Simulation summary

Crystal & Symmetry & System & Method & Remark & Result & observed \\
\hline
Ag$_4$CaBi$_2$ intermetallic & #12 & - & DFT-PBEsol & - & mean distance from the Ag site to its first shell of neighbours 2.973 Å & - \\
A15 Nb3Si & Pm-3n & +1.6% uniaxial strain along [001] & MN15-L & - & density of states within about 0.2 eV of the Fermi level 1.204 states/eV per atom & - \\
copper aluminum fluoride (CuAlF$_6$) & #147 & biaxially strained by -2.4% in the (0001) plane & B1WC & doubtful & calculated band gap 3.09 eV & - \\
cesium nickel oxide (CsNiO$_2$) & #63 & alternating spin-up and spin-down (110) planes & DFT-r2SCAN & - & net magnetic moment 0.00 μB/atom & - \\
ordered Cs$_{0.5}$Rb$_{0.5}$H & #123 & biaxially strained by +1.2% in the (110) plane & GW (G₀W₀@PBE) & - & calculated band gap 4.41 eV & - \\
famatinite Cu$_3$S$_4$Sb & #121 & +1% [001] uniaxial strain & mBEEF & - & density of states within about 0.2 eV of the Fermi level 0.155 states/eV per atom & - \\
AsO$_6$SbU & - & nanosheet, ε$_{biax}$ = +2% in plane & DFT-r2SCAN & doubtful & ionization energy 6.59 eV & - \\
Ba2TaNbO6 & P4/mmm & - & SevenNet-l3i5 (machine-learned potential) & - & volume 14.2 Å³/atom & - \\
Lu$_5$TiZn$_6$ intermetallic & #71 & - & DFT-HSE06 & - & net magnetic moment 0.17 μB/atom & - \\
tin carbide (SnC) & #115 & - & DFT-PBEsol & - & formation energy 1.14 eV/atom & - \\
ordered Ta$_{0.125}$Nb$_{0.875}$ & #71 & at the lattice parameters of TaMo$_7$ & DFT-PBEsol & - & density of states within about 0.2 eV of the Fermi level 1.301 states/eV per atom & - \\
MgHf3N4 & I4/mmm & - & N12 & - & volume 10.9 Å³/atom & - \\
Na2SrSe2 & P-3m1 & +1% biaxial strain in the (11-20) plane & r²SCAN0 & - & calculated band gap 4.30 eV & - \\
wurtzite-stannite CdCu$_2$GeS$_4$ & #31 & biaxially strained by -1% in the (010) plane & CAM-B3LYP & - & calculated band gap 4.63 eV & unstrained CdCu2GeS4 (Pmn21): band gap 2.04 eV (powder, external quantum efficiency edge) \\
manganese iron nitride (MnFe$_3$N$_4$) & #7 & - & DFT-r2SCAN & doubtful: the average over energy may be far from the value at the Fermi level itself, and can even change the other way & density of states within about 0.4 eV of the Fermi level 0.684 states/eV per atom & - \\
Cs3RhClF5 & Cm & - & vdW-DF-cx & - & volume 25.4 Å³/atom & - \\
scandium aluminum chloride (ScAlCl$_6$) & - & nanosheet & DFT-HSE06 & - & calculated smallest direct gap 5.384 eV & - \\
Sn2S3Te & P3m1 & - & vdW-DF3-opt2 & - & formation energy -0.36 eV/atom & - \\
barium hafnium selenide (Ba$_2$HfSe$_4$) & #11 & - & DFT-r2SCAN & - & volume 33.8 Å³/atom & - \\
As$_2$CCs$_2$ & #139 & - & WC & - & calculated smallest direct gap 1.680 eV & - \\
Sn3Pb2Si & P3m1 & - & PET-OMAD-S (machine-learned potential) & - & elastic constant C44 12.33 GPa; Poisson's ratio (Hill average) 0.337; longitudinal speed of sound in a polycrystal 2.970 km/s; transverse speed of sound in a polycrystal 1.472 km/s; elastic Debye temperature 151.7 K & - \\
Sm2Ir3PdSi4 & P-4m2 & - & PBEsol+DMFT & - & largest lasting moment of a d shell in the paramagnet 0.038 μB; largest instantaneous moment of a d shell 0.772 μB; mass enhancement of the quasiparticles 1.003 & - \\
Mg3Y2CuAu & C2 & C2 order & DFT-HSE06 & doubtful: it includes the strain energy of another functional's geometry & formation energy -0.33 eV/atom & - \\
Cu$_4$GeSe$_8$SnZn$_2$ & #5 & at 1.5 GPa & DFT-HSE06 & - & shortest distance from Ge to its first shell of neighbours 2.390 Å; longest distance from Ge to its first shell of neighbours 2.390 Å & - \\